DFT results

According to rVV10, WRe2S5Te (#156) (cell parameters taken from WTa2S5Te) (remark: without LO-TO splitting) has a highest-frequency Γ mode without LO–TO splitting of 389 cm^-1.
According to vdW-DF3-opt1, NaAgTe (sodium silver telluride) (#194) (remark: doubtful: it includes the strain energy of another functional's geometry) has a ΔH_f of -0.50 eV/atom.
According to HSEsol, ordered Sc2Si0.5Ge0.5S (#119) has a volume of 18.7 Å³ per atom.
According to QSGW, BN (boron nitride) (#216) has a theoretical E_g^dir of 11.97 eV. When BN (hexagonal (h-BN), P63/mmc) is measured, the smallest direct gap is 6.45 eV (film, doped, 300 K, photocurrent excitation spectroscopy).
At the r²SCAN level, Sr3InO (strontium indium oxide) (#221) ((001) biaxial strain, ε = +1%) shows a calculated density of 4.628 g/cc, an average nearest-neighbor distance of 2.808 Å, a d_min(Sr–first shell) of 2.559 Å, a maximum distance from Sr to its first-shell neighbors of 2.627 Å and a lattice strain Δd/d_0 of the (001) planes of -1.584 %.
At the HSE06+BSE level, Ba3Sb2O8 (#166) shows an electron–hole binding energy of the lowest direct excitonic state of 0.685 eV and a 589 nm refractive index with excitonic contributions included of 1.966.
At the SevenNet-l3i5 (machine-learned potential) level, Ag2ZnTiTe4 (silver zinc titanium telluride) (#82) shows a compression modulus of 39 GPa.
According to HSE, Li3N (trilithium nitride) (#221) has a ΔH_f of -0.37 eV/atom. In the lab, Li3N (P6/mmm) shows a formation enthalpy of -164.6 kJ/mol (298 K).
At the GGA-PBEsol level, MgMoN2 (magnesium molybdenum nitride) (#194) shows a minimum optical phonon frequency ω_min at the Γ point (imaginary modes negative) of 121.7 cm^-1, an orientationally averaged electronic relative permittivity ε_r,∞ of 11.51 and an isotropically averaged refractive index n(λ → ∞) of 3.392.
According to HSE, Co2C (dicobalt carbide) (#58) (+2.4% strain applied along the [100] axis) has a minimum optical phonon frequency ω_min at the Γ point (imaginary modes negative) of 131.8 cm^-1.
At the OFR2 level, Sc2PBi (#194) ((11-20) biaxial strain, ε = +1%) shows a volume of 22.3 Å³ per atom.
At the rSCAN level, RbBrCl2 (#194) shows a volume of 44.8 Å³ per atom.
At the WC level, LaYAg2 (Fm-3m) shows a theoretical bandgap energy of 0.00 eV.
At the HSE12s level, intermetallic Nb5Ir (#10) shows a density of states within about 0.4 eV of the Fermi energy of 0.626 states/eV per atom.
At the HISS level, CsRb2TlCl6 (cesium rubidium thallium chloride) (#146) shows a minimum optical phonon frequency ω_min at the Γ point (imaginary modes negative) of 40.22 cm^-1.
At the rVV10 level, F (P21/c) shows a unit-cell parameter c of 5.646 Å, a calculated density of 2.250 g/cc, an average nearest-neighbor distance of 1.440 Å and a β angle of the conventional unit cell of 120.3 degrees. In the lab, F2 (solid) shows a density of 1.9 g/cm³.
At the PET-OMAD-S (machine-learned potential) level, PbPtS3Se (#12) (remark: without LO-TO splitting) shows a highest-frequency Γ mode without LO–TO splitting of 314 cm^-1.
At the RPA@r2SCAN level, intermetallic HfAgZn (#187) shows a ΔH_f of -0.05 eV/atom.
According to SevenNet-l3i5 (machine-learned potential), ordered In0.5Al0.5P (#115) ((110) biaxial strain, ε = +1%) has a volume of 23.8 Å³ per atom.
At the LDA level, ordered Sr0.5Ca0.5GeTe0.5S1.5 (#6) (remark: doubtful: it includes the strain energy of another functional's geometry) shows a ΔH_f of -1.08 eV/atom.
According to HSE, intermetallic LuMo5 (#123) (remark: without LO-TO splitting) has a highest-frequency Γ mode without LO–TO splitting of 278 cm^-1.
According to r2SCAN+SOC, intermetallic Sc4Au3In (#166) ((10-10) biaxial strain, ε = -2%) has a density of states within about 0.2 eV of the Fermi energy of 0.657 states/eV per atom, an E_strain of 7.861 meV per atom and a mean in-plane normal stress in the tension-positive convention of -3.093 GPa.
At the v2-sregTM level, intermetallic TaTi2 (#65) shows a density of states within about 0.2 eV of the Fermi energy of 2.056 states/eV per atom.
According to LDA, Zn5SSe3Te (R3m) has a ΔH_f of -0.53 eV/atom.
At the GGA-PBEsol level, intermetallic Co3Ag2Ni (#12) shows a mean distance d_avg of the 12 nearest atoms from the Ni site of 2.672 Å.
According to GGA-PBEsol, CdSc2O (cadmium scandium oxide) (#160) (cell parameters taken from MgSc2O) has an intrinsic resistivity at 300 K of 56.2 μΩ-cm.
At the GGA-PBEsol level, ordered Cd0.25Hg0.25Zn0.5Te (#115) shows a ΔH_f of -0.32 eV/atom.
According to HSE, La2CoIrGe2 (lanthanum cobalt iridium germanide) (#115) (remark: doubtful) has an E_mix (ref. LaCoGe and LaIrGe, both P4/nmm) of 54.99 meV per atom.
According to LDA, D022 VNi3 (+1.6% strain applied along the [001] axis) has a volume of 10.5 Å³ per atom. As measured, unstrained VNi3 (I4/mmm) has a volume of 11.14 Å³/atom (diffraction).
At the LDA level, ordered In0.25Ga0.75P0.5Sb0.5 (#5) shows a ΔH_f of -0.22 eV/atom.
According to HSE, KMg4Sb3 (potassium magnesium antimonide) (#166) ((0001) biaxial strain, ε = +3%) has a theoretical bandgap energy of 1.07 eV.
At the GGA-PBEsol level, TaNbN2 (P-6) shows an intrinsic resistivity at 300 K of 16.3 μΩ-cm.